When KNaMg$_{2}$Si$_{4}$O$_{10}$F$_{2}$ in C2/m is calculated with r²SCAN, the volume is 12.1 Å³ per atom. Experiment gives it a volume of 12.02 Å³/atom (diffraction).
When SrNb$_{4}$O$_{11}$ in P6$_{3}$22 is calculated with r²SCAN, the volume is 13.2 Å³ per atom.
We ran r2SCAN+U on Ba$_{2}$NiTe$_{4}$O$_{10}$Cl$_{2}$ in P$\bar{1}$ and found that its volume is 18.6 Å³ per atom.
When Zn$_{2}$(BO$_{3}$)(OH) in P2$_{1}$ is calculated with r²SCAN, the volume is 11.8 Å³ per atom.